Task: estimate the MACE-MPA-0 (machine-learned potential) result for In2GaAlSb4 in Pmm2 (remark: without LO-TO splitting).
Answer: highest Γ-point phonon frequency 278 1/cm

Q: What does SevenNet-0 (machine-learned potential) give for Sn2GeSi in P3m1 (remark: without LO-TO splitting)?
A: The highest Γ-point phonon frequency is 307 1/cm.

Q: What does MACE-MPA-0+D3(BJ) (machine-learned potential) give for AlN in F-43m (-2% biaxial strain in the (111) plane) (remark: without LO-TO splitting)?
A: The highest Γ-point phonon frequency is 672 1/cm.
Experimentally, AlN (F-43m) has a highest zone-centre phonon of 646 cm⁻¹ (film, infrared spectroscopic ellipsometry).

Task: estimate the DFT-PBEsol result for chalcopyrite magnesium silicon diphosphide (remark: without LO-TO splitting).
Answer: highest Γ-point phonon frequency 480 1/cm